Crystal; Space group; Case; experiment; Theory; Remark; Result
BaCu2GaS4; I-42m, tetragonal; -; -; PBEsol; -; formation energy -0.86 eV per atom
Au2Bi2InSb (11-20); R3m, rhombohedral; film thickness 9.4 Å; -; PBEsol; -; work function 4.30 eV
WRh3; C2/m; neutral Rh vacancy (site 2 of 3), 32-atom cell, Rh-rich; -; PBEsol; -; formation energy 2.99 eV
LaMgZn; P31m, trigonal; Li_Zn (next to 6 La and 3 Mg), substituted fraction x = 1/9; -; HSE06; -; density of states within about 0.4 eV of the Fermi level 0.726 states/eV per atom
Ag2GaS3 (010); Cc, monoclinic; film thickness 6.0 Å; -; HISS; -; theoretical band gap 0.00 eV
SrIr2B2; Fddd; Ga substituting for B, 1 in 12; -; r2SCAN+SOC; doubtful: it includes the strain energy of another functional's geometry; substitution energy 0.93 eV
F6PbRb2Sn; R3, rhombohedral; Cl_F (next to 1 Sn), substituted fraction x = 1/24; -; PBEsol; -; "theoretical widest gap near the Fermi level 3.350 eV; theoretical gap between filled and empty levels 3.350 eV"
chalcopyrite BCuS2; -; Ge_Cu, substituted fraction x = 1/8; -; PET-OMat-S (machine-learned potential); -; substitution energy 3.02 eV
Ga4IrLa2Pt3; C222, orthorhombic; In_Ga (site 3 of 3), substituted fraction x = 1/12; -; PBEsol; -; substitution energy 1.05 eV
HfPt4S2Se8; Cm, monoclinic; 2D sheet, thickness 1 layer; -; r2SCAN+D3(BJ); -; theoretical smallest direct gap 1.120 eV
S2Sc2Te (010); Immm, orthorhombic; film thickness 7.6 Å; -; HSE06; -; surface energy 0.38 J/m²
GaRh2V (100); I4/mmm, tetragonal; film thickness 5.9 Å; -; HISS; doubtful: it includes the strain energy of another functional's geometry; surface energy 2.06 J/m²
BaMg2O8P2; R-3, rhombohedral; -; -; PBEsol; -; "shear modulus (Hill average) 52.03 GPa; Young's modulus (Hill average) 126.1 GPa; elastic constant C11 206.7 GPa; elastic constant C12 64.21 GPa"
RuCuAl; F-43m; Rh substituting for Ru, 1 in 8; -; PBEsol; doubtful: the moment doesn't fit the electron count, so bands are partly filled on this k-mesh; "net spin moment of the cell 0.777 μB; largest spin moment on one atom 0.087 μB"
BaMnP (100); P4/nmm, tetragonal; film thickness 9.4 Å; -; MS1; -; theoretical band gap 0.00 eV
NaNbO3; R3c, rhombohedral; neutral F_i, calculated in a cell of 40 atoms; NaNbO3 (Pbcm): optical gap = 3.5 eV (at an unstated temperature, by electron energy-loss spectroscopy, on a polycrystal); HSE12; -; "theoretical widest gap near the Fermi level 3.925 eV; theoretical gap between filled and empty levels 3.925 eV; net spin moment of the cell 1 μB; largest spin moment on one atom 0.561 μB"
KNaO; P3m1; -; -; B3PW91; -; volume 20.5 Å³ per atom
NbPdTiZn (110); P4mm, tetragonal; film thickness 7.9 Å; -; HSE06; doubtful: it includes the strain energy of another functional's geometry; surface energy 1.80 J/m²
MgPd7Te2; Fmmm; S substituting for Te, 1 in 6; -; PBEsol; -; density of states within about 0.4 eV of the Fermi level 0.482 states/eV per atom
As2Mo; C2/m, monoclinic; Se_Mo, substituted fraction x = 1/12; -; r2SCAN+rVV10; -; density of states within about 0.4 eV of the Fermi level 0.378 states/eV per atom
Ga4Mg2Y; C2/c, monoclinic; -; -; PET-OMat-S (machine-learned potential); -; formation energy -0.35 eV per atom
HfS9SeSn4; Cm, monoclinic; 2D sheet, thickness 1 layer; -; HSE06+D3(BJ); -; mean electron effective mass 0.78 electron masses
NbCuAl; I4mm; (110) surface, 12.2 Å film; -; PBEsol; -; theoretical band gap 0.00 eV
O3PTl (001); P2_1/c, monoclinic; film thickness 18.1 Å; -; HSE06; -; "mean distance to the nearest neighbour 1.777 Å; distance between the film's outermost nuclei 16.32 Å; shortest distance between two atoms 1.475 Å"